ZnIr2Te4 (I4_1/amd, #141), indium substituting for zinc, sublattice concentration 1/4 by r²SCAN => lattice constant a 8.022 Å, c-axis lattice parameter 11.36 Å, average of the 4 shortest interatomic distances from the doping site 2.856 Å, relative change in volume per atom 2.692 %
Ba3SiCl2 (Immm) by PET-OMAD-S+D3(BJ) (machine-learned potential) => arithmetic mean of the Voigt and Reuss shear moduli 14.53 GPa, polycrystalline Young's modulus (Hill) 36.48 GPa, Poisson's ratio (Hill) 0.255, longitudinal acoustic velocity (polycrystalline average) 3.186 km/s, transverse sound velocity v_t of the polycrystalline aggregate 1.827 km/s, elastic Debye temperature θ_D 189.4 K
In6AsSb5 (P-1, #2), sulfur substituting for antimony (site 3 of 3), sublattice concentration 1/10 by r²SCAN => substitutional energy -1.11 eV
(010)-oriented SrZnGa2 surface (Cmcm, #63), thickness t = 10.6 Å by r2SCAN+D3(BJ) => surface formation energy 0.83 J/m²
La2Se3 (R-3c, #167), phosphorus substituting for selenium, doped with 16.7% phosphorus by PBEsol+SOC => net μ_spin per cell 0.995 μ_B, largest local magnetic moment (spin contribution) 0.287 μ_B, magnitude of the largest atomic orbital magnetic moment 0.002 μ_B
ZrSnPt3Se10 (P3m1, #156), neutral selenium monovacancy (site 5 of 10), calculated in a cell of 45 atoms by r2SCAN+D3(BJ)-ATM => near-Fermi-level density of states (DOS, window half-width ≈ 0.4 eV) 0.131 states/eV per atom
Pd9GaSn2 (P4/mmm, #123) by GGA-PBEsol => near-Fermi-level density of states (DOS, window half-width ≈ 0.4 eV) 0.625 states/eV per atom, arithmetic mean of the Voigt and Reuss shear moduli 56.05 GPa, polycrystalline Young's modulus (Hill) 152.5 GPa, elastic stiffness constant C11 227.5 GPa, elastic stiffness constant C12 159.1 GPa, elastic stiffness constant C13 159.5 GPa
(10-11)-oriented hexagonal close-packed Ni surface, thickness t = 5.6 Å by TASK => magnetic moment per atom 0.79 μ_B/atom
(11-20)-oriented delafossite ScAgO2 surface (R-3m, #166), thickness t = 8.0 Å by LDA => conduction band minimum below the vacuum level 3.01 eV
(10-10)-oriented Pt5Al surface (P-62m, #189), thickness t = 12.4 Å by PET-OMat-S (machine-learned potential) => surface formation energy 1.66 J/m²
α-BiFeO3 by r2SCAN+rVV10 => largest local magnetic moment (spin contribution) 3.881 μ_B [observed: ordered moment 4.11 μB (rhombohedrally distorted perovskite, single crystal, for Fe)]
(110)-oriented Co3Pt5 surface (P4/mmm, #123), thickness t = 9.5 Å by GGA-PBEsol => workfunction 5.35 eV